{"formula": "MoVNb₂", "sg": "No. 216", "case": "neutral vanadium on the niobium site (next to 4 Mo and 4 Nb), 32-atom simulation cell", "xc": "DFT-r2SCAN", "density of states N(E) averaged over approximately E_F ± 0.4 eV [states/eV per atom]": 1.187}
{"formula": "Sn₂Au₉Ca₃", "sg": "No. 12", "case": "neutral gold monovacancy (VAu) (next to 4 Au and 4 Sn), 28-atom simulation cell", "xc": "DFT-PBEsol", "density of states N(E) averaged over approximately E_F ± 0.4 eV [states/eV per atom]": 0.381}
{"formula": "MoNb₅Ti₂", "sg": "No. 139", "case": "niobium-site tantalum (TaNb) (8-fold site), x_Ta = 20%", "xc": "WC", "density of states N(E) averaged over approximately E_F ± 0.4 eV [states/eV per atom]": 1.502}
{"formula": "InRh₄Hf₃", "sg": "No. 166", "xc": "DFT-HSE06", "density of states N(E) averaged over approximately E_F ± 0.4 eV [states/eV per atom]": 0.513}
{"formula": "IrRuO₄", "sg": "No. 65", "case": "neutral ruthenium on the iridium site (RuIr), 24-atom simulation cell", "xc": "LAK", "density of states N(E) averaged over approximately E_F ± 0.4 eV [states/eV per atom]": 0.450}
{"formula": "NbTa₂ZrN₄", "sg": "No. 99", "xc": "DFT-r2SCAN", "density of states N(E) averaged over approximately E_F ± 0.4 eV [states/eV per atom]": 0.380}
{"formula": "NiWTi₂", "sg": "No. 225", "case": "titanium-site molybdenum (MoTi), 1-in-16 replacement", "xc": "r²SCAN+SOC", "density of states N(E) averaged over approximately E_F ± 0.4 eV [states/eV per atom]": 0.659}
{"formula": "Co3PdNi4", "sg": "Pm", "case": "Al substituting for Co (next to 6 Co, 5 Ni and 1 Pd), 1 in 12", "xc": "HISS", "remark": "doubtful: the cells may be in different spin or electronic states, so their differences needn't come from the stated change", "density of states N(E) averaged over approximately E_F ± 0.4 eV [states/eV per atom]": 0.227, "DOS spin polarization near E_F [%]": -6.75, "net spin magnetic moment per cell [μ_B]": 35.84, "largest on-site spin moment [μ_B]": 2.254}
{"formula": "TaZrK₂O₆", "sg": "No. 225", "case": "neutral zirconium monovacancy (VZr), 40-atom simulation cell", "xc": "r²SCAN+SOC", "density of states N(E) averaged over approximately E_F ± 0.4 eV [states/eV per atom]": 0.763}
{"formula": "LaYBC2", "sg": "I4mm", "case": "neutral B-on-C antisite (site 2 of 2), 25-atom cell", "xc": "DFT-r2SCAN", "density of states N(E) averaged over approximately E_F ± 0.4 eV [states/eV per atom]": 0.271}
{"formula": "Al₂CoMn", "sg": "No. 225", "case": "neutral aluminum monovacancy (VAl), 32-atom simulation cell", "xc": "DFT-r2SCAN", "density of states N(E) averaged over approximately E_F ± 0.4 eV [states/eV per atom]": 0.374, "DOS spin polarization near E_F [%]": -11.69, "net spin magnetic moment per cell [μ_B]": 33.15, "largest on-site spin moment [μ_B]": 3.646}
{"formula": "Sc₂Ge₃S₃Te₃", "sg": "No. 160", "case": "scandium-site lead (PbSc) (3-fold site), 1-in-6 replacement", "xc": "rVV10", "density of states N(E) averaged over approximately E_F ± 0.4 eV [states/eV per atom]": 0.180}
{"formula": "CoZrSiGe", "sg": "No. 160", "xc": "DFT-PBEsol", "density of states N(E) averaged over approximately E_F ± 0.4 eV [states/eV per atom]": 0.559}
{"formula": "GaMn₄Ge₃", "sg": "No. 146", "case": "neutral germanium monovacancy (VGe), 32-atom simulation cell", "xc": "DFT-PBEsol", "density of states N(E) averaged over approximately E_F ± 0.4 eV [states/eV per atom]": 0.819, "DOS spin polarization near E_F [%]": -2.26, "net spin magnetic moment per cell [μ_B]": 27.93, "largest on-site spin moment [μ_B]": 2.376}
{"formula": "Fe₂Lu", "sg": "No. 194", "xc": "DFT-PBEsol", "density of states N(E) averaged over approximately E_F ± 0.4 eV [states/eV per atom]": 1.020, "DOS spin polarization near E_F [%]": -1.94, "largest on-site spin moment [μ_B]": 1.585, "experiment": "Fe2Lu (Fd-3m): ordered moment = 1.7 μB (for Fe, by neutron diffraction)"}
{"formula": "Sn₄ZnRu", "sg": "No. 140", "case": "ruthenium-site manganese (MnRu), 1-in-4 replacement", "xc": "BEEF-vdW", "remark": "doubtful: the k-mesh, or the interpolation on it, may be too coarse", "density of states N(E) averaged over approximately E_F ± 0.4 eV [states/eV per atom]": 0.231}